Simulation summary

Compound  Symmetry  Case  expt.  Method  Remark  Highest-frequency Γ mode without LO–TO splitting [1/cm]
tetragonal Be1 Bi4 Si2 Zn1  #82  -  -  PET-MAD-S 1.6 (machine-learned potential)  without LO-TO splitting  424
monoclinic As2 H3 Li3  #6  -  -  N12  without LO-TO splitting  2129
cubic Cd1 F6 K2  #225  -  -  DFT-HSE06  without LO-TO splitting  481
tetragonal Ga1 Ni2 Pd1  #123  -  -  DFT-HSE06  doubtful: it relaxed to a cell whose proportions differ from the given one's by over 8%; without LO-TO splitting  242
tetragonal C1 Ca1 N1 Pt1  #129  -  -  MACE-MPA-0 (machine-learned potential)  without LO-TO splitting  1456
CuBC4N4  P-43m  -2.4% biaxial strain in the (111) plane  -  DFT-PBEsol  without LO-TO splitting  2275
rhombohedral ordered MgSe0.5Te0.5  #160  (0001) plane strained biaxially by -3.6%  -  DFT-r2SCAN  without LO-TO splitting  321
zinc-blende gallium mononitride  #216  (110) plane strained biaxially by -1.2%  unstrained GaN (F-43m): highest zone-centre phonon 552 cm⁻¹  DFT-PBEsol  without LO-TO splitting  553
MgCdZn2Se2S2  C2  -2.25% biaxial strain in the (001) plane  -  DFT-r2SCAN  without LO-TO splitting  371
Ga2AlAsSb2  P3m1  on the lattice of Ga2AlPSb2  -  PET-OMat-S (machine-learned potential)  without LO-TO splitting  331
tetragonal oxovanadium(V) phosphate  #129  -  -  PET-OMat-S+D3(BJ) (machine-learned potential)  without LO-TO splitting  1091
monoclinic seleninyl difluoride  #11  -  -  HSE06+D3  without LO-TO splitting  1050
orthorhombic Ag1 Li1 Rh4  #47  shear strain of +2.4% between the [010] and [001] directions  -  DFT-r2SCAN  without LO-TO splitting  527
BSi2As  I-42d  +0.75% biaxial strain in the (001) plane  -  SOGGA  without LO-TO splitting  744
dehydroxylated pyrophyllite (Al2Si4O11)  -  -1.5% uniaxial deformation along [010]  -  SevenNet-l3i5+D3(BJ) (machine-learned potential)  without LO-TO splitting  1111
tetragonal As2 B3 Sb1  #115  at the lattice parameters of B3P2Sb  -  DFT-r2SCAN  without LO-TO splitting  784
Ti4ZrN4  I4/m  -1.5% biaxial strain in the (001) plane  -  DFT-r2SCAN  without LO-TO splitting  607
4H-metallic silver  #194  -1.2% uniaxial deformation along [11-20]  -  DFT-PBEsol  without LO-TO splitting  179
Sn5Si3  Pm  -  -  MACE-MPA-0 (machine-learned potential)  without LO-TO splitting  297
tetragonal Pd2 Pt1  #139  -  -  PET-OMAD-S (machine-learned potential)  without LO-TO splitting  202
tetragonal Ga2 N4 Sn1 Zn1  #82  -  -  PET-OMAD-S+D3(BJ) (machine-learned potential)  without LO-TO splitting  658
tetragonal Cl3 Li7 O2  #139  at a pressure of 1.5 GPa  -  DFT-PBEsol  without LO-TO splitting  615
tetragonal Mg1 Mo2 Si2  #127  -  -  DFT-HSE06  without LO-TO splitting  548
HfGe2  Cmcm  -4.5% biaxial strain in the (010) plane, other dimensions held  -  MACE-MPA-0 (machine-learned potential)  without LO-TO splitting  290